Calculated properties

CSn3 in P3m1, #156 by r2SCAN => volume 23.4 Å³/atom
TaWRu4Rh2 in C2/m by r2SCAN => volume 14.3 Å³/atom
PdTe5 in P2/m, +3.6% shear strain between [100] and [010] by PBEsol => calculated band gap 0.00 eV
Ru3Ta4W2 in P-3m1, #164 by MS0 => energy of formation -0.16 eV/atom
Mn2B (dimanganese boride) in I4/mcm, #140, +2% biaxial strain in the (100) plane by PBEsol => density of states within about 0.2 eV of the Fermi level 0.880 states/eV per atom, energy relative to the unstrained cell 12.28 meV/atom, mean in-plane stress, positive in tension 11.22 GPa
AsB5Bi2P2 in C2, #5, at 20 GPa by PET-OMat-S (machine-learned potential) => volume 13.4 Å³/atom
Cd2Pd in P-3m1, #164 by SevenNet-0 (machine-learned potential) => elastic constant C44 18.58 GPa, Poisson's ratio (Hill average) 0.404, longitudinal speed of sound in a polycrystal 3.341 km/s, transverse speed of sound in a polycrystal 1.343 km/s, elastic Debye temperature 168.5 K
CO8Si3 in C2, #5 by PBEsol => mean electron mass 0.60 m_e
In3GaN4 in I-42m, +2% biaxial strain in the (001) plane by r2SCAN => calculated smallest direct gap 0.172 eV
6H-carborundum in P63mc, #186, -1% biaxial strain in the (10-10) plane by PBEsol+D3(BJ) => calculated band gap 1.83 eV; vs measured: unstrained SiC (6H, P63mc): band gap 3.0 eV (UV-Vis-NIR transmission)
Pt2SSe in Fmmm, #69, -1.5% uniaxial strain along [100] by DD-r2SCANH => calculated smallest direct gap 0.974 eV
Fe2Hf3Ni in P4/mmm, #123, +3% uniaxial strain along [100] by r2SCAN => density of states within about 0.2 eV of the Fermi level 0.828 states/eV per atom, uniaxial stress, positive in tension 6.520 GPa
BaP2Zn2 in Fmmm, #69 by HSE06 => calculated band gap 0.00 eV
LiCaP in P-6m2 by mTASK => calculated band gap 1.81 eV
Al2BiCuSe2 in I-4m2, #119 by PET-OMAD-S (machine-learned potential) => volume 24.5 Å³/atom
CuHfN2 in P3m1, #156 by PBEsol => bulk modulus 204 GPa